Within PBEsol, rock-salt BaS(110) surface (Fm-3m, cubic) (9.1 Å thin film) is found to have a computed lowest direct band-gap energy E_dir of 2.130 eV. Measurements on bulk BaS (NaCl type, Fm-3m) find a smallest direct gap of 3.94 eV (single crystal, 2 K, direct gap at X point).
Within RPBE, an isolated sheet of α-GeSe (3-layer) is found to have a computed band-gap energy of 0.95 eV. Experiment gives GeSe (Pnma) a band gap of 1.26 eV (nanostructure, 4 layers, diffuse reflectance).
Within PBEsol, the Co_Cu defect (site 1 of 2) in tetragonal CaCu2SnSe4 (I-4, tetragonal) (site fraction 1/8) is found to have a ΔE_sub of 0.81 eV.
orthorhombic Ag2NiSn(100) surface (Pmn2_1, orthorhombic) (9.1 Å thin film) was studied in PET-OMat-S (machine-learned potential), where its surface energy per unit area equals 0.69 J m-2.
The V_Zr⁰ defect in rhombohedral ordered Zr0.5Ti0.5N (R-3m, rhombohedral) (supercell of 28 atoms) was studied in PBE, where its mean outward NN displacement Δr around the defect equals 0.042 Å and its maximum displacement of a host atom from its unrelaxed position equals 0.139 Å.
monoclinic SnGeSi4N8 (Pm, monoclinic) was studied in PBE, where its computed largest gap near E_F equals 2.679 eV and its computed energy separation between the highest filled and lowest empty states equals 2.679 eV.
The V_Cd⁰ defect (site 2 of 2) in monoclinic MgCd2ZnO4 (Pm, monoclinic) (vs. pure elements, 32 atoms/cell) was studied in PET-OMat-S (machine-learned potential), where its formation enthalpy equals 4.60 eV.
V6Bi3Sb (R3m) was studied in rev-vdW-DF2, where its computed band-gap energy equals 0.00 eV.
rhombohedral PbCdTe2(11-20) surface (R-3m, rhombohedral) (6.6 Å thin film) was studied in PBEsol, where its WF equals 4.20 eV.
The (11-20) surface of LiAgCl2 (R-3m) (7.4 Å film) was studied in PBE, where its electron affinity χ equals 3.24 eV.
Bi substituting for Se (site 3 of 4) in InGa3Se4 (P3m1) (1 in 16) was studied in PET-OMat-S (machine-learned potential) (remark: doubtful: it includes the strain energy of another functional's geometry), where its ΔE_sub equals 1.95 eV.
hexagonal Rb3As(0001) surface (5.4 Å thin film) was studied in LDA, where its electron affinity χ equals 2.19 eV.
tetragonal Na5SrCaP3(100) surface (I-4m2, tetragonal) (9.9 Å thin film) was studied in PBE, where its surface energy per unit area equals 0.38 J m-2.
Within LDA, orthorhombic Co7Cu3 (Amm2, orthorhombic) is found to have a N(E) within ~0.4 eV of E_F of 1.015 states/eV per atom, a degree of spin polarisation around E_F of -48.39 % and a largest atomic spin magnetic moment of 1.531 Bohr magnetons.
trigonal ZnSiN2 (P3m1, trigonal) was studied in PBEsol, where its second-order elastic constant C13 equals 90.87 GPa, its second-order elastic constant C33 equals 401.6 GPa, its second-order elastic constant C44 equals 73.02 GPa, its Poisson's ratio (Hill) equals 0.281, its polycrystalline P-wave velocity equals 8.006 km/s and its polycrystalline transverse sound velocity equals 4.421 km/s.
An isolated sheet of monoclinic AlB5N6 (Cm, monoclinic) (2-layer) was studied in LDA (remark: doubtful), where its ionization potential equals 5.89 eV.
Within PET-OMat-S (machine-learned potential), Al4P3As (Pm) is found to have a polycrystalline shear modulus in the Voigt-Reuss-Hill approximation of 44.49 GPa, a Hill-averaged Young's modulus of 112.1 GPa, a Poisson's ratio (Hill) of 0.259 and a Vickers hardness predicted by an empirical model of 6.718 GPa.
Within PBE, the (0001) surface of InGaO3 (R-3) (18.8 Å film) is found to have an ionization potential of 6.17 eV.
tetragonal LiAgF2 (I-42d, tetragonal) was studied in PBE (remark: doubtful), where its unit-cell parameter c equals 8.201 Å.
The (111) surface of K2S (Fm-3m) (12.9 Å film) was studied in LAK, where its electron affinity χ equals 0.99 eV.
Within PBE, the (100) surface of Hf2CN (C2/m) (9.7 Å film) is found to have an average nearest-neighbour interatomic distance of 2.218 Å, a film thickness (nucleus to nucleus) of 8.009 Å and a minimum nearest-neighbour distance of 2.182 Å.
hexagonal LiTlGe (P6_3mc, hexagonal) was studied in PBEsol, where its N(E) within ~0.2 eV of E_F equals 0.177 states/eV per atom, its polycrystalline shear modulus in the Voigt-Reuss-Hill approximation equals 19.96 GPa, its Hill-averaged Young's modulus equals 51.86 GPa, its second-order elastic constant C11 equals 75.55 GPa, its second-order elastic constant C12 equals 41.83 GPa and its second-order elastic constant C13 equals 19.54 GPa.
The V_K⁰ defect in rhombohedral ordered Cs0.5K0.5Br (R-3m, rhombohedral) (vs. pure elements, 28 atoms/cell) was studied in PBE+D3, where its formation enthalpy equals 5.56 eV.
A (110) slab of CoAl (ca. 10 Å thick) was studied in PBE, where its N(E) within ~0.2 eV of E_F equals 0.590 states/eV per atom.